Computed values

Formula  Space group  System  Theory  Remark  Result  expt.
Ga2AlAsSb2  Imm2  (100) surface, 8.6 Å film  DFT (PBE)  -  CBM depth below vacuum 4.18 eV  -
Sn2SiGeO8  Immm  -  DFT (PBE)  doubtful: it includes the strain energy of another functional's geometry  ΔE_f -1.74 eV/atom  -
NbMo3Se8  #25  Cl_Se defect (site 3 of 4), 1 in 16  PET-OMAD-S (machine-learned potential)  doubtful: it includes the strain energy of another functional's geometry  energy of substitution 0.35 eV  -
Si2GeN4  #11  (010) slab, 4.4 Å film  DFT-LDA  -  CBM depth below vacuum 5.47 eV  -
NbW2S6  #8  nanosheet, 2 layers  PBE+D3(BJ)  -  work function φ 5.78 eV  -
boron nitride  #42  nanosheet, 2 layers  HSE06@PBE  -  ionization potential (IP) 6.55 eV  -
ordered Cs0.5Rb0.5AuSe  -  (010) slab, about 11 Å thick (on the ordered crystal's own axes), with Ag for the outermost Rb  DFT (PBE)  -  ionization potential (IP) 4.57 eV  -
Zr2Ti2VN5  #71  -  PET-OMat-S (machine-learned potential)  not the ground state  min. optical phonon freq. at Γ (imag. as negative) 93.70 cm^-1  -
zincblende Si0.5Ge0.5  -  -  DFT-LDA  -  Debye temperature from elastic wave velocities 470.5 K  -
Al3B5N8  #8  C_N defect (site 4 of 6), 1 in 16  HSE06 hybrid DFT  -  calculated largest energy gap near the Fermi level 2.644 eV; calculated highest occupied to lowest unoccupied eigenvalue gap 0.000 eV  -
HfSnSe4  #164  Cl_Se defect (next to 3 Hf), 1 in 16  TPSS  doubtful: it includes the strain energy of another functional's geometry  energy of substitution -0.25 eV  -
Ti3MoAl8  #38  Va_Ti^{×} defect (site 3 of 3), 36-atom cell, from the pure elements  optB88-vdW  doubtful: it includes the strain energy of another functional's geometry  defect formation energy 1.31 eV  -
GeSSe  #156  S_i^{×} defect, 24-atom cell  rev-vdW-DF2  doubtful  D(E) averaged from about 0.4 eV below to about 0.4 eV above E_F 0.253 states/eV per atom  -
ordered MgSn0.5Si0.5N2  #82  (100) slab, 4.7 Å film  HSE06 hybrid DFT  -  ionization potential (IP) 5.03 eV  -
elemental iron  -  (001) slab, about 7 Å thick, with Co for the outermost Fe  DFT (PBE)  -  magnetic moment 2.27 μB per atom  -
SrPbGe2O6  #123  Va_Ge^{×} defect, 30-atom cell  DFT (PBEsol)  doubtful: the average over energy may be far from the value at the Fermi level itself, and can even change the other way  D(E) averaged from about 0.4 eV below to about 0.4 eV above E_F 0.073 states/eV per atom  -
ordered InSe0.5S0.5  #8  nanosheet, 2 layers  HSE06@PBE  doubtful  CBM depth below vacuum 4.29 eV  -
rutile vanadium(IV) oxide  -  (100) slab, 6.8 Å film  MACE-MPA-0 (machine-learned potential)  -  surface energy per unit area 0.83 J m⁻²  -
CsTlI3  #221  -  DFT-LDA  -  cell volume per atom 44.3 A^3/atom  -
LaFeSi  #129  (100) slab, 10.1 Å film  DFT (PBEsol)  doubtful  calculated band-gap energy 0.00 eV  -
tetradymite-type Bi2Se2Te  -  nanosheet, 3 layers  r2SCAN meta-GGA  -  ionization potential (IP) 5.66 eV  -
FeCoNi  #107  -  EAM (force field)  -  bulk elastic modulus 155 GPa  FeCoNi (alloy, Fm-3m): bulk modulus 177 GPa (from single-crystal sound velocities)
SrAlSn  P63/mmc  -  PET-MAD-S 1.6 (machine-learned potential)  -  ΔE_f -0.53 eV/atom  -
CoNiGe2  #26  (010) slab, 17.9 Å film  DFT (PBE)  -  surface energy per unit area 1.78 J m⁻²  -